In the lab, CuTaO3 (R-3c) shows a band gap of 2.23 eV (powder, diffuse reflectance). With r2SCAN, we obtain for CuTaO3 (space group R-3c, no. 167) a theoretical minimum vertical gap between the valence and conduction bands of 0.94 eV.

Calculations on AgHg2InTe4 (space group I-42m) with r2SCAN yield a magnetization M of 0.00 μB per atom.

Calculations on Mn7As10O18Br8 (space group P-1, no. 2) with r2SCAN+U+rVV10 yield a ρ of 4.36 g/cm^3 and a formation energy with respect to competing phases of -7 meV per atom.

Calculations on Y15CrAu16 (110) (space group Fm-3m, no. 225) with r2SCAN yield a surface energy per unit area of 1.06 J/m².

Calculations on Sr3Al2O6 (001) (space group I4/mmm, no. 139) with the study of adsorption in HSE06+D4 (starting from r2SCAN's structures) yield a ΔE_ads(H2O) at the HSE06-D4 level of -0.78 eV.

With r2SCAN+rVV10, we obtain for HfGaGe (space group Cmcm, no. 63) a shear modulus of 79 GPa and an E of 195 GPa.

Calculations on MgInF5 (space group C2/c) with r2SCAN yield a magnetization M of 0.00 μB per atom.

With LDA, we obtain for ZrNb5C4 (100) (space group C2/m, no. 12) a surface energy per unit area of 2.41 J/m².

Calculations on a neutral missing O atom (v_O) in Ti3O5 (space group C2/m, no. 12) with r2SCAN+U yield a vacancy-induced change in total magnetic moment of 0.00 μ_B.

Measurements on ScS (NaCl type, Fm-3m) find a formation enthalpy of -413 kJ/mol (298 K). With PBEsol, we obtain for ScS (space group P63/mmc, no. 194) a formation energy of -2.03 eV/atom.

With PBEsol, we obtain for Nb3B2 (space group P4/mbm, no. 127) a magnetization M of 0.00 μB per atom.

Calculations on Sc2Ir5GeB2 (space group P4/mbm) with r2SCAN yield a bulk modulus K of 253 GPa.